## CsRbIn2Br4 in C2, C2 order with 67% unlike pairs
r²SCAN results
formation energy per atom: -1.46 eV/atom

## PdAuSn6 in R-3
PET-OMat-S (machine-learned potential) results
formation energy per atom: -0.17 eV/atom

## Ga2 Ge1 Se5 in Cmcm, #63
GGA-PBEsol results
reflectivity at 589 nm: 36.78 %
refractive index at 589 nm: 3.414
optical extinction coefficient at a wavelength of 589 nm: 1.455
refractive index at 193 nm: 1.501
optical extinction coefficient at a wavelength of 193 nm: 1.679

## Al1 Ga1 In5 Sb7 in R3m, #160
PET-MAD-S 1.6 (machine-learned potential) results
Hill shear modulus: 24.91 GPa
E_VRH: 64.64 GPa
elastic stiffness c11: 85.29 GPa
elastic stiffness c12: 32.34 GPa
elastic stiffness c13: 42.88 GPa
elastic stiffness c33: 72.40 GPa

## Cr3 Mn2 Ru1 Ta2 in Pmmm, #47, in the Mn2V2Cr3Ru lattice
LDA results
net spin moment: 0.21 μ_B/atom

## 1T-PdSe2, under uniaxial strain of -1% in the [1-100] direction
HSE results
cell volume per atom: 20.3 Å^3/atom
lab value: unstrained PdSe2 (Pbca): volume = 21.20 Å³/atom (diffraction)

## Ba1 La1 O8 P2 in P-3m1, #164, in the BaScP2O8 lattice
HSE results
calculated electronic band gap: 0.00 eV

## Mo2Ag2NiAl3 in P4mm
LDA results
net spin moment: 0.07 μ_B/atom